{"compound": "Bi4Sn3O12", "space_group": "I4/mmm", "method": "GW (G0W0 from PBEsol)", "computed band gap [eV]": 2.35}
{"compound": "monoclinic Cr-Mg-Al compound Cr3Mg4Al4", "space_group": "#8", "method": "PBEsol+DMFT", "computed band gap [eV]": 0.00}
{"compound": "tetragonal SrAg4Ge3 (strontium silver germanide)", "space_group": "#123", "method": "r2SCAN+D3(BJ)", "computed band gap [eV]": 0.00}
{"compound": "monoclinic BaSbO3", "space_group": "#12", "system": "using the BaBiO3 cell parameters", "method": "vdW-DF2", "computed band gap [eV]": 0.33, "expt.": "unstrained BaSbO3 (breathing-distorted cubic perovskite, Fm-3m): smallest direct gap 2.54 eV (powder, 300 K, diffuse reflectance spectroscopy)"}